crystal	space group	system	functional	remark	cell volume per atom [Å³/atom]	experiment
orthorhombic tridymite (silicon(IV) oxide)	C222$_{1}$	-	PBEsol+D3	-	13.0	volume 15.08 Å³/atom (diffraction)
PbZn$_{3}$Se$_{2}$Te$_{2}$	Pmm2	-	optB88-vdW	-	31.0	-
SrSn$_{3}$Ti$_{4}$O$_{12}$	Amm2	-	MACE-MPA-0+D3(BJ) (machine-learned potential)	-	13.8	-
NbF$_{5}$ (niobium(V) fluoride)	P4/n	under 4.5 GPa	PET-OMAD-S+D3(BJ) (machine-learned potential)	-	11.7	NbF5 (C2/m) at ambient pressure: volume 14.72 Å³/atom (diffraction)
C$_{2}$H$_{8}$FN$_{4}$O$_{4}$P	Cc	under 1.5 GPa	rVV10	doubtful: the cell isn't fully relaxed	8.7	C2H8FN4O4P (Cc) at ambient pressure: volume 9.40 Å³/atom (120 K, diffraction)
Nb$_{4}$TaC$_{4}$	I4/m	-	MACE-MPA-0 (machine-learned potential)	-	12.4	-
8H-zinc monosulfide	-	ε$_{biax}$ = -1.2% in the (11$\bar{2}$0) plane	hybrid DFT (HSE06)	-	19.7	unstrained ZnS (8-layer polytype, P63mc): volume 19.71 Å³/atom (diffraction)
U$_{3}$RuRh$_{2}$Sn$_{3}$	P$\bar{6}$	ε$_{biax}$ = +1.5% in the (0001) plane	DFT (r2SCAN)	doubtful	21.5	-
Pt$_{2}$Cu$_{2}$Al	R$\bar{3}$m	-	HISS	-	13.8	-
Au$_{2}$CdGeS$_{3}$Se	Cm	-	DFT (r2SCAN)	-	23.8	-
Ta5Al	Cmmm	+2.25% uniaxial strain along [010]	EAM (force field)	doubtful: it relaxed to a cell whose proportions differ from the given one's by over 8%	18.3	-
Sr2UP2O10	C2/m	-	DFT-PBEsol	-	13.9	-
Hf$_{2}$RhPd$_{3}$	P4mm	-	DFT-PBEsol	-	16.4	-
In2GaP2As	Immm	at 10 GPa	DFT (r2SCAN)	-	18.3	-
ordered In$_{0.625}$Ga$_{0.375}$Te	P3m1	-	rev-vdW-DF2	-	34.2	-
BeAs$_{2}$	C2/c	ε$_{biax}$ = -0.8% in the (001) plane	hybrid DFT (HSE06)	-	18.5	-
CoRhCl$_{6}$	R$\bar{3}$	-	MACE-MPA-0 (machine-learned potential)	-	19.6	-
GaSe (gallium monoselenide)	P6$_{3}$/mmc	-	r2SCAN-L	-	25.3	GaSe (P-6m2): volume 24.14 Å³/atom (diffraction)
double perovskite Ca$_{2}$LaTaO$_{6}$	-	-	DFT-PBEsol	-	13.8	-
Fe2CoCuB4	Imm2	-	MACE-MPA-0 (machine-learned potential)	-	7.9	-
NbV$_{2}$C	Cmcm	-	DFT-PBEsol	-	11.6	-
Hg2Zn2STe3	Pmmm	-	GAM	-	28.4	-
Nb$_{3}$Ru$_{2}$Mo$_{4}$	P$\bar{3}$m1	-	hybrid DFT (HSE06)	-	15.6	-
Mg$_{3}$BN$_{3}$ (magnesium boronitride)	P4/mmm	-	DFT-PBEsol	-	10.6	Mg3BN3 (P63/mmc): volume 12.46 Å³/atom (diffraction)
HgZn$_{5}$	P$\bar{6}$2m	-	PET-OMat-S (machine-learned potential)	-	16.9	-
In3Al2Sb3As2	Cm	+1% biaxial strain in the (001) plane	hybrid DFT (HSE06)	-	30.1	-
ordered InSb$_{0.2}$As$_{0.8}$	I4/mmm	-	PET-OMat-S (machine-learned potential)	-	24.9	-
TlPtF$_{3}$	Pm$\bar{3}$m	-	hybrid DFT (HSE06)	-	16.5	-
MnPt7	Cmmm	-	PET-OMat-S (machine-learned potential)	-	15.4	-
LiNi$_{5}$	P$\bar{6}$2m	-	DFT (r2SCAN)	-	10.6	-
NiGe$_{3}$S$_{2}$Te$_{2}$	R$\bar{3}$m	-	DFT-PBEsol	-	19.8	-
NbAu$_{2}$	Fd$\bar{3}$m	-	DFT (r2SCAN)	-	18.1	NbAu2 (P6/mmm): volume 16.69 Å³/atom (diffraction)